First-principles data

Bi2Mn2Se5 [R-3m]
functional: HSE
computed minimum vertical gap between the valence and conduction bands: 0.89 eV

Cd2SrI6 [P-3m1]
functional: HSE06+D3
computed minimum vertical gap between the valence and conduction bands: 3.35 eV
mass density: 5.39 g/cm³
decomposition energy (negative if stable): 34 meV/atom

BiAgS2 [P3121]
functional: HSE
computed minimum vertical gap between the valence and conduction bands: 1.85 eV

ThTe3 [P21/m]
functional: r2SCAN+rVV10
computed minimum vertical gap between the valence and conduction bands: 0.78 eV

K2ZnSnSe4 [I-42m]
functional: HSE
computed minimum vertical gap between the valence and conduction bands: 2.85 eV

SnMgO3 [R3c]
functional: r2SCANh
computed minimum vertical gap between the valence and conduction bands: 4.27 eV
mass density: 5.76 g/cm³
decomposition energy (negative if stable): 6 meV/atom

LuCsSeBr2 [Pnma]
functional: HSE
computed minimum vertical gap between the valence and conduction bands: 3.87 eV

CsSbTeSe [Pm]
functional: HSE
computed minimum vertical gap between the valence and conduction bands: 0.85 eV

B4SeS3 [R-3m]
functional: r²SCAN
computed minimum vertical gap between the valence and conduction bands: 2.54 eV

AuCsTe [Pmma]
functional: r²SCAN
computed minimum vertical gap between the valence and conduction bands: 1.47 eV

Tm3O3ICl2 [R-3]
functional: GGA-PBE
remark: 4f levels left out
computed minimum vertical gap between the valence and conduction bands: 3.70 eV

ZnMgCaN2 [P3m1]
functional: HSE
computed minimum vertical gap between the valence and conduction bands: 2.39 eV
lab value: ZnMgCaN2 (alloy, P-3m1): band gap 2.45 eV (300 K, band-to-band photoluminescence peak)